Computed values

HSE06, as a correction to r²SCAN+rVV10 run on chalcopyrite CuGaS2 (110) surface finished: ionisation energy calculated with HSE06 = 6.00 eV, electron affinity χ of the lowest-energy surface calculated with HSE06 = 3.80 eV
HSE06, as a correction to r²SCAN+rVV10 run on Ag2HgSSe3Sn (110) surface (No. 8) (remark: a learned potential puts a cut that couldn't be used 0.07 J/m² lower) finished: ionisation energy calculated with HSE06 = 5.68 eV, electron affinity χ of the lowest-energy surface calculated with HSE06 = 5.08 eV
HSE06, as a correction to r²SCAN+rVV10 run on zircon-type AsO4Y (100) surface finished: ionisation energy calculated with HSE06 = 9.04 eV, electron affinity χ of the lowest-energy surface calculated with HSE06 = 2.91 eV
HSE06, as a correction to r²SCAN+rVV10 run on BaSn2O3 (C2/c), (111) surface finished: ionisation energy calculated with HSE06 = 3.96 eV, E_vac − EC (HSE06) = 2.31 eV
HSE06, as a correction to r²SCAN+rVV10 run on LaMgNaO6Te (001) surface (No. 11) (remark: the crystal distorts in a learned potential) finished: ionisation energy calculated with HSE06 = 7.08 eV, electron affinity χ of the lowest-energy surface calculated with HSE06 = 1.95 eV
HSE06, as a correction to r²SCAN+rVV10 run on GeTe4Zr (010) surface (No. 36) finished: ionisation energy calculated with HSE06 = 4.71 eV, electron affinity χ of the lowest-energy surface calculated with HSE06 = 4.15 eV
HSE06, as a correction to r²SCAN+rVV10 run on NaNbO6Sr3 (11-20) surface (No. 167) finished: ionisation energy calculated with HSE06 = 4.52 eV, E_vac − EC (HSE06) = -0.44 eV
HSE06, as a correction to r²SCAN+rVV10 run on monazite CrLaO4 (001) surface finished: ionisation energy calculated with HSE06 = 6.39 eV, electron affinity χ of the lowest-energy surface calculated with HSE06 = 4.09 eV
HSE06, as a correction to r²SCAN+rVV10 run on Cl2SiY2 (0001) surface (No. 166) finished: ionisation energy calculated with HSE06 = 4.44 eV, electron affinity χ of the lowest-energy surface calculated with HSE06 = 4.17 eV
HSE06, as a correction to r²SCAN+rVV10 run on DyWO4 (P2/c), (11-1) surface (remark: 4f levels left out) finished: ionisation energy calculated with HSE06 = 4.66 eV, electron affinity χ of the lowest-energy surface calculated with HSE06 = 3.18 eV
HSE06, as a correction to r²SCAN+rVV10 run on monoclinic BiO3Sr (010) surface (remark: about 0.8 eV less on a face of like energy) finished: ionisation energy calculated with HSE06 = 5.16 eV, electron affinity χ of the lowest-energy surface calculated with HSE06 = 3.96 eV
HSE06, as a correction to r²SCAN+rVV10 run on olivine FeLiO4P (101) surface finished: ionisation energy calculated with HSE06 = 4.60 eV, electron affinity χ of the lowest-energy surface calculated with HSE06 = 0.48 eV
HSE06, as a correction to r²SCAN+rVV10 run on Ag2CdGeSe2Te2 (100) surface (No. 5) finished: ionisation energy calculated with HSE06 = 5.17 eV, electron affinity χ of the lowest-energy surface calculated with HSE06 = 4.30 eV
HSE06, as a correction to r²SCAN+rVV10 run on HfN4Zr2 (001) surface (No. 63) finished: ionisation energy calculated with HSE06 = 5.69 eV, electron affinity χ of the lowest-energy surface calculated with HSE06 = 5.01 eV
HSE06, as a correction to r²SCAN run on BaO3Te (001) surface (No. 11), atoms: as cut, against: SiC finished: ionisation energy calculated with HSE06 = 6.12 eV, E_vac − EC (HSE06) = 2.23 eV
HSE06, as a correction to r²SCAN+rVV10 run on double perovskite AlCa2NbO6 (001) surface (remark: edges about 2.0 eV deeper on a face of like energy) finished: ionisation energy calculated with HSE06 = 6.45 eV, E_vac − EC (HSE06) = 1.33 eV
HSE06, as a correction to r²SCAN+rVV10 run on CuTe2Y (100) surface (No. 10) finished: ionisation energy calculated with HSE06 = 5.27 eV, E_vac − EC (HSE06) = 4.58 eV
HSE06, as a correction to r²SCAN+rVV10 run on Na2TiBr6 (R-3), (0001) surface finished: ionisation energy calculated with HSE06 = 7.70 eV, electron affinity χ of the lowest-energy surface calculated with HSE06 = 5.07 eV
HSE06, as a correction to r²SCAN+rVV10 run on GaNaTe2 (110) surface (No. 140) (remark: about 1.6 eV more on a face of like energy) finished: ionisation energy calculated with HSE06 = 4.16 eV, electron affinity χ of the lowest-energy surface calculated with HSE06 = 3.29 eV
HSE06, as a correction to r²SCAN+rVV10 run on Cu2S2Se2SiZn (22-1) surface (No. 5) (remark: from the mean of two faces 0.9 eV apart) finished: ionisation energy calculated with HSE06 = 6.68 eV, E_vac − EC (HSE06) = 4.22 eV
HSE06, as a correction to r²SCAN+rVV10 run on BK3P2 (11-1) surface (No. 15) (remark: about 0.9 eV less on a face of like energy) finished: ionisation energy calculated with HSE06 = 3.42 eV, E_vac − EC (HSE06) = 0.97 eV
HSE06, as a correction to r²SCAN+rVV10 run on K2GeAs2 (Ibam), (010) surface finished: ionisation energy calculated with HSE06 = 3.25 eV, electron affinity χ of the lowest-energy surface calculated with HSE06 = 1.65 eV
HSE06, as a correction to r²SCAN+rVV10 run on Cu3S2Se2Ta (110) surface (No. 35) finished: ionisation energy calculated with HSE06 = 5.09 eV, electron affinity χ of the lowest-energy surface calculated with HSE06 = 2.52 eV
HSE06, as a correction to r²SCAN+rVV10 run on AlO3V (01-12) surface (No. 148) finished: ionisation energy calculated with HSE06 = 5.50 eV, E_vac − EC (HSE06) = 3.11 eV
HSE06, as a correction to r²SCAN+rVV10 run on pyrochlore Bi2O7Sn2 (110) surface (remark: the crystal distorts in a learned potential) finished: ionisation energy calculated with HSE06 = 6.88 eV, E_vac − EC (HSE06) = 3.03 eV
HSE06, as a correction to r²SCAN+rVV10 run on GaO3Si (10-11) surface (No. 162) (remark: about 0.7 eV less on a face of like energy) finished: ionisation energy calculated with HSE06 = 7.60 eV, E_vac − EC (HSE06) = 2.11 eV
HSE06, as a correction to r²SCAN+rVV10 run on olivine-type Cd2GeO4 (Pnma), (100) surface finished: ionisation energy calculated with HSE06 = 6.88 eV, E_vac − EC (HSE06) = 4.06 eV
HSE06, as a correction to r²SCAN run on Cd4Ta2O9 (P-3c1), (10-12) surface finished: ionisation energy calculated with HSE06 = 7.30 eV, E_vac − EC (HSE06) = 3.42 eV
HSE06, as a correction to r²SCAN+rVV10 run on AsInTeZn (11-20) surface (No. 160) finished: ionisation energy calculated with HSE06 = 5.39 eV, electron affinity χ of the lowest-energy surface calculated with HSE06 = 4.25 eV
HSE06, as a correction to r²SCAN+rVV10 run on cubic perovskite O3SnSr (100) surface (remark: from the mean of two faces 0.7 eV apart) finished: ionisation energy calculated with HSE06 = 5.74 eV, electron affinity χ of the lowest-energy surface calculated with HSE06 = 2.49 eV [measured: O3SnSr (Pnma): ionisation energy = 7.923 eV (film, 11 nm, in situ UPS)]
HSE06, as a correction to r²SCAN+U+rVV10 run on spinel CrGeLiO4 (101) surface (No. 74) (remark: about 0.4 eV more on a face of like energy) finished: ionisation energy calculated with HSE06 = 6.57 eV, electron affinity χ of the lowest-energy surface calculated with HSE06 = 2.06 eV
HSE06, as a correction to r²SCAN+rVV10 run on AgBiW2O8 (C2/m), (010) surface finished: ionisation energy calculated with HSE06 = 6.35 eV, E_vac − EC (HSE06) = 2.49 eV